Simulation summary

1. 1T-TaS2 [P-3m1], Br substituting for S, 1 in 18: r²SCAN+D3(BJ) a 3.381 Å, c lattice constant 5.993 Å, mean dopant–neighbour distance over the 3 closest atoms 2.754 Å, lattice volume change on a per-atom basis 2.225 %
2. CMo [P6_3/mmc], (10-10) surface plane, 5.0 Å thick: PBE work function Φ 4.63 eV; vs measured: CMo (phase not stated): work function 3.8 eV
3. Ge4S3Se, nanosheet: optB86b-vdW ionization potential (IP) 4.55 eV
4. AgS3Ta [Cmcm]: PBEsol average volume per atom 17.9 Å³ per atom; vs measured: volume 18.39 Å³/atom (diffraction)
5. GaH2LiNa, thin (110)-oriented layer, thickness ≈ 8 Å, indices referred to the ordered cell: PBE work function Φ 2.22 eV
6. AlInN2 [P3m1], Al_{In}⁰ (site 2 of 4), periodic cell with 48 atoms: HSE06+D3(BJ) computed widest band gap in the vicinity of the Fermi level 1.548 eV, computed E_LUMO − E_HOMO 1.548 eV; vs measured: Al0.5In0.5N (alloy, wurtzite, P63mc): optical gap 2.56 eV (film, sputtered on sapphire, degenerate n-type 10^20-10^21 cm-3, Burstein-Moss shifted)
7. Cu2ZnSnS4 [I-42m]: PBEsol a 5.375 Å, c lattice constant 10.77 Å; vs measured: a = 5.427, c = 10.848 Å (kesterite, powder, X-ray diffraction)
8. GeSb2STe3 [R3m]: HSE06 (remark: doubtful: the step to a band edge, which was taken from another method's bands, may not hold here) computed electronic band gap 0.23 eV